In2Ga6As6BiP (Pm) by PBEsol -> volume per atom 24.7 Å³ per atom
KNa2VSe4 (I-42m) by PBEsol -> volume per atom 28.7 Å³ per atom
TiAl2 (Pmmn) by SevenNet-0 (machine-learned potential) (remark: doubtful: it relaxed to a cell whose proportions differ from the given one's by over 8%) -> volume per atom 16.4 Å³ per atom; vs observed: TiAl2 (Cmmm): volume = 16.09 Å³/atom (diffraction)
CoCuPt2NiAl5 (Amm2) by PBEsol -> volume per atom 13.0 Å³ per atom
Ta5Co (P2/m) by r2SCAN -> volume per atom 16.9 Å³ per atom
In5AlAs6 (R3) by r2SCAN -> volume per atom 27.4 Å³ per atom
Ti3GaO (Cmcm) by MACE-MPA-0 (machine-learned potential) -> volume per atom 13.6 Å³ per atom
Mg2CuAl (P6_3/mmc) by PBEsol -> volume per atom 17.2 Å³ per atom